DFT results

When rhombohedral HfMg$_{2}$GeO$_{6}$ (R3, rhombohedral) is calculated with HSE06+BSE, the refractive index at 589 nm with excitons is 2.008.

We ran CHGNet 0.3.0+D3(BJ) (machine-learned potential) on monoclinic C$_{8}$H$_{10}$N$_{2}$ (P2$_{1}$/c, monoclinic) (remark: without LO-TO splitting) and found that its top optical phonon is 3004 cm⁻¹.

We ran DFT (PBEsol) on rhombohedral Ga$_{3}$InSb$_{3}$As$_{7}$ (R3m, rhombohedral) and found that its density is 5.264 g/cm³, its mean distance to the nearest neighbour is 2.553 Å, its lattice constant a is 3.993 Å, its lattice constant c is 83.18 Å and its mean distance from the Sb site to its 4 nearest neighbours is 2.845 Å.

When orthorhombic Sn$_{2}$Mn$_{5}$Si (Cmmm, orthorhombic) is calculated with DFT (PBEsol), the spin polarisation near the Fermi level is -34.95 %, the shear modulus (Hill average) is 70.16 GPa, the Young's modulus (Hill average) is 187.3 GPa, the highest zone-centre vibration of the computed cell is 324.4 cm⁻¹, the largest spin moment on one atom is 2.639 μB and the Poisson's ratio (Hill average) is 0.335.

We ran DFT (PBEsol) on tetragonal ZnBr$_{2}$ (I$\bar{4}$2d, tetragonal) and found that its mean electron mass is 0.34 electron masses.

When orthorhombic AlMg$_{2}$Si$_{2}$ (Immm, orthorhombic) (+0.8% [010] uniaxial strain) is calculated with DFT (r2SCAN), the density of states within about 0.2 eV of the Fermi level is 0.314 states/eV per atom, the energy relative to the unstrained cell is 0.733 meV/atom and the uniaxial stress, positive in tension is 1.474 GPa.

We ran DFT (LDA) on triclinic InLi$_{7}$ (P$\bar{1}$, triclinic) and found that its elastic Debye temperature is 312.7 K.

When TiRhPtCu (Pmmm) (at 1.5 GPa) is calculated with DFT (PBEsol), the volume is 13 Å³ per atom.

When monoclinic CsSbF$_{4}$ (C2, monoclinic) (constrained to the CsAsF$_{4}$ lattice) is calculated with DFT (LDA), the hole mass (harmonic mean over directions) is 5.896 m_e.

We ran hybrid DFT (HSE06) on monoclinic Ag$_{2}$GeS$_{3}$ (Cc, monoclinic) ((001) in-plane biaxial strain of -3%) and found that its calculated band gap is 1.3 eV. Experimentally, unstrained Ag2GeS3 (Cmc21) has a band gap of 2.04 eV (powder, UV-vis diffuse reflectance).

We ran DFT (r2SCAN) on tetragonal Pd$_{8}$Ta (I4/mmm, tetragonal) and found that its density is 12.67 g/cm³, its mean distance to the nearest neighbour is 2.719 Å, its lattice constant a is 8.289 Å, its lattice constant c is 3.937 Å and its mean distance from the Ta site to its 12 nearest neighbours is 2.740 Å.

When tetragonal Ni$_{2}$Nb (I4/mmm, tetragonal) is calculated with hybrid DFT (HSE06), the calculated band gap is 0.0 eV.

When orthorhombic NiZr$_{2}$Si$_{2}$ (Immm, orthorhombic) (constrained to the Zr$_{2}$PdSi$_{2}$ lattice) is calculated with DFT (PBEsol), the density of states within about 0.2 eV of the Fermi level is 0.800 states/eV per atom.

When monoclinic IrPd$_{3}$Te$_{6}$ (Cm, monoclinic) is calculated with MACE-MPA-0 (machine-learned potential), the shear modulus (Hill average) is 14.67 GPa, the Young's modulus (Hill average) is 39.40 GPa, the Poisson's ratio (Hill average) is 0.343, the longitudinal speed of sound in a polycrystal is 2.681 km/s, the transverse speed of sound in a polycrystal is 1.311 km/s and the elastic Debye temperature is 150.3 K.

When orthorhombic Co$_{3}$Cr (Pmmm, orthorhombic) is calculated with DFT (r2SCAN) (remark: doubtful), the bulk modulus is 210 GPa.

When SiGe7P16 (R-3) is calculated with DFT (PBEsol), the energy of formation is 0.0 eV per atom.

We ran DFT (r2SCAN) on Ti8C2N3 (C2/m) (at 3 GPa) and found that its longest distance from C to its first shell of neighbours is 2.123 Å and its change in volume is -1.508 %.

When trigonal V$_{2}$CoBa$_{3}$O$_{9}$ (P$\bar{3}$m1, trigonal) is calculated with DFT (r2SCAN), the energy of formation is -2.8 eV per atom.

We ran DFT (PBEsol) on orthorhombic FeK$_{2}$Se$_{2}$ (Ibam, orthorhombic) and found that its energy of formation is -0.8 eV per atom.

We ran DFT (LDA) on tetragonal Ga$_{3}$Ni (P4$_{2}$/mnm, tetragonal) and found that its calculated band gap is 0.0 eV.

When epsilon-Ti2N (P42/mnm) (-4.5% uniaxial strain along [001], other dimensions held) is calculated with hybrid DFT (HSE06), the calculated band gap is 0.0 eV.

We ran DFT (r2SCAN) on tetragonal Fe$_{4}$LaCaSi$_{4}$ (P4/mmm, tetragonal) and found that its density is 5.427 g/cm³, its mean distance to the nearest neighbour is 2.430 Å, its lattice constant a is 4.007 Å, its lattice constant c is 9.810 Å and its mean distance from the Si site to its 4 nearest neighbours is 2.248 Å.

When rhombohedral LiN$_{3}$ (R$\bar{3}$m, rhombohedral) ([0001]–[1$\bar{1}$00] shear strain: +1.12%) is calculated with DFT (PBEsol), the energy relative to the unstrained cell is -0.067 meV/atom and the shear stress is -0.169 GPa.

We ran DFT (PBEsol) on tetragonal PbCoRh$_{2}$ (I4/mmm, tetragonal) and found that its density of states within about 0.2 eV of the Fermi level is 1.107 states/eV per atom, its mean Fermi velocity is 2.525 10⁵ m/s, its spin polarisation near the Fermi level is -53.91 %, its largest spin moment on one atom is 1.720 μB, its orbital moment of the most magnetic element is 0.147 μB and its shear modulus (Hill average) is 59.82 GPa.

When orthorhombic BiSnAu (Fddd, orthorhombic) is calculated with PET-OMat-S (machine-learned potential), the volume is 26 Å³ per atom.

We ran DFT (PBEsol) on tetragonal Al$_{2}$Hg$_{2}$Y (I4/mmm, tetragonal) and found that its energy of formation is -0.4 eV per atom.

When Fe3CoPtNi7 (Pmmm) is calculated with PBEsol+DMFT, the largest lasting moment of a d shell in the paramagnet is 2.590 μB and the largest instantaneous moment of a d shell is 2.793 μB.

We ran hybrid DFT (HSE06) on monoclinic UCa$_{2}$P$_{2}$O$_{10}$ (C2/m, monoclinic) and found that its calculated smallest direct gap is 4.136 eV.

We ran SCAN+rVV10 on tetragonal ordered Sc$_{0.6}$Ga$_{0.4}$N (I$\bar{4}$m2, tetragonal) ((001) in-plane biaxial strain of -3.6%) and found that its mean electron mass is 0.90 electron masses.

We ran rev-vdW-DF2 on monoclinic AsNS$_{2}$F$_{6}$ (C2/m, monoclinic) and found that its calculated smallest direct gap is 2.453 eV.

When trigonal Pu$_{2}$O$_{2}$S (P$\bar{3}$m1, trigonal) is calculated with optPBE-vdW, the volume is 17 Å³ per atom. In the lab, it shows a volume of 18.13 Å³/atom (diffraction).

When tetragonal Au$_{2}$Cr (I4/mmm, tetragonal) is calculated with hybrid DFT (HSE06), the energy of formation is -0.1 eV per atom.